compound & space group & case & functional & remark & highest-frequency Γ mode without LO–TO splitting [1/cm] & measured \\
\hline
GeSb$_{2}$Se$_{4}$ & R-3m, rhombohedral & -2.25% [0001] uniaxial strain, lateral dimensions fixed & DFT-LDA & without LO-TO splitting & 212 & - \\
AlGa$_{2}$InAs$_{4}$ & I-42m, tetragonal & - & SevenNet-0 (machine-learned potential) & without LO-TO splitting & 300 & - \\
CoMn$_{2}$Ge & F-43m, cubic & -1.5% [001] uniaxial strain & DFT (PBEsol) & without LO-TO splitting & 270 & - \\
PtRu & P4/mmm, tetragonal & [100]–[001] shear strain: +6.75% & vdW-DF-cx & without LO-TO splitting & 235 & - \\
Ge$_{3}$C & R-3m, rhombohedral & - & DFT (PBEsol) & without LO-TO splitting & 899 & - \\
Te & P3$_{1}$21, trigonal & [0001]–[1-100] shear strain: +4.5% & r2SCAN meta-GGA & without LO-TO splitting & 146 & unstrained Te (P3121): highest zone-centre phonon 141.2 cm⁻¹ (powder, Raman) \\
PtPd2Si4 & R-3m & at 3 GPa & DFT (PBEsol) & without LO-TO splitting & 350 & - \\
Fe$_{2}$Ba$_{3}$S$_{6}$ & I4/mmm, tetragonal & - & PET-OMat-S (machine-learned potential) & not the ground state; without LO-TO splitting & 345 & - \\